## SrSnS₂ [Pmc2₁]
HSE06 results
electron effective mass m*: 0.15 m_0

## Sr3Ca3SnS8 [R-3m]
HSE06 results
calculated band gap Eg: 2.11 eV

## PbSn₂ZnSeS₃ [Cm]
PBEsol results
longitudinal sound velocity vl (polycrystalline): 3.282 km/s
polycrystalline shear wave velocity: 1.830 km/s
Debye temperature from elastic constants: 208.9 K

## Cr₃IrN [Pm-3m]
PET-OMat-S (machine-learned potential) results
V/N: 11.1 Å³/atom

## A15 Zr₃Au [Pm-3n]
HSE06 results
V/N: 20.8 Å³/atom
observed: volume = 20.64 Å³/atom (diffraction)

## SrScSn [P4/nmm]
PET-OMAD-S (machine-learned potential) results
compression modulus: 41 GPa

## Li₂HfP₂ [P-3m1]
PBEsol results
compression modulus: 71 GPa

## Y2AgAuTe [P-6m2], at 1.5 GPa
PBEsol results
calculated band gap Eg: 0.00 eV

## ordered K₀.₅Li₀.₅CuBr₂ [I222], +1% axial strain in the [010] direction
CHGNet 0.3.0 (machine-learned potential) results
remark: without LO-TO splitting
highest optical phonon frequency at Γ: 276 cm^-1

## TiMoTe₄ [P-6m2]
rMS-RPBEl results
remark: doubtful: it includes the strain energy of another functional's geometry
E_form: -0.44 eV atom⁻¹

## B19 MoRh, +1.2% axial strain in the [010] direction
PET-OMAD-S (machine-learned potential) results
remark: without LO-TO splitting
highest optical phonon frequency at Γ: 213 cm^-1

## CaLa2GeO [P4/mmm]
optB88-vdW results
remark: doubtful: it includes the strain energy of another functional's geometry
E_form: -1.54 eV atom⁻¹

## Cu₂HgBr₂I₂ [P1]
PBEsol results
E_form: -0.42 eV atom⁻¹

## Sr₂PtSe [P4/mmm]
PBEsol results
calculated minimum vertical band gap: 1.154 eV

## cubic BaSnO₃ [Pm-3m]
CHGNet 0.3.0 (machine-learned potential) results
V/N: 14.7 Å³/atom
observed: volume = 13.87 Å³/atom (diffraction)

## AlBN₂ [Pmc2₁], -1% equibiaxial strain in (001)
GLLB-SC results
calculated band gap Eg: 6.94 eV

## InPO₄ [I-4]
PBEsol results
lowest q = 0 optical phonon frequency ν_opt (minus sign if imaginary): 99.64 cm^-1

## PbFCl-type LaSeF [P4/nmm]
SevenNet-l3i5 (machine-learned potential) results
lowest q = 0 optical phonon frequency ν_opt (minus sign if imaginary): 70.50 cm^-1

## AlB2-type ScZn₂
HSE06 results
remark: without LO-TO splitting
highest optical phonon frequency at Γ: 217 cm^-1

## ScTaO₄ [C2/m]
r²SCAN results
calculated band gap Eg: 4.15 eV

## Na₂LiRhH₆ [P-3m1], +1.6% biaxial strain parallel to (0001), zero out-of-plane strain
r²SCAN results
remark: without LO-TO splitting
highest optical phonon frequency at Γ: 1914 cm^-1

## Pb₃GeO₈ [R-3], same cell size and shape as Sn₃GeO₈
HSE06 results
calculated minimum vertical band gap: 1.533 eV

## Lu₂S₃ [Pnma]
HSE06+D3(BJ) results
calculated minimum vertical band gap: 1.309 eV

## Ag₂PbBr₄ [C2/m], +1.5% biaxial strain parallel to (010), zero out-of-plane strain
MACE-MPA-0 (machine-learned potential) results
lowest q = 0 optical phonon frequency ν_opt (minus sign if imaginary): 19.47 cm^-1

## Y₄Ga₂Al [R-3m]
PBEsol results
compression modulus: 58 GPa

## W3Ag [Immm]
EAM (force field) results
remark: doubtful: it relaxed to a cell whose proportions differ from the given one's by over 8%
shear modulus (VRH average): 112.8 GPa
polycrystalline Young's modulus (Hill): 297.5 GPa
Poisson's ratio from the Hill-averaged bulk and shear moduli: 0.319
longitudinal sound velocity vl (polycrystalline): 5.074 km/s
polycrystalline shear wave velocity: 2.616 km/s
Debye temperature from elastic constants: 341.8 K

## ZrCdGa₂ [P4/mmm]
BEEF-vdW results
V/N: 18.9 Å³/atom

## Ba2LaRuO6 [R-3], +1.5% biaxial strain in the (0001) plane
HLE17 results
remark: not the ground state
net magnetization: 0.30 μ_B/atom

## ordered ZnSe₀.₅S₀.₂₅Te₀.₂₅ [Pm]
PBEsol results
E_form: -0.60 eV atom⁻¹

## ordered LiBa₀.₅Ca₀.₅Bi [P-3m1]
vdW-DF3-opt2 results
E_form: -0.89 eV atom⁻¹

## HfTaNi₄Si₄ [Cmmm]
LAK results
DOS near EF (about ±0.4 eV): 0.514 states/eV per atom

## MgGa2HfO6 [R3]
r²SCAN results
average high-frequency dielectric constant: 3.936
directionally averaged long-wavelength refractive index: 1.984
birefringence (ne − no): -0.044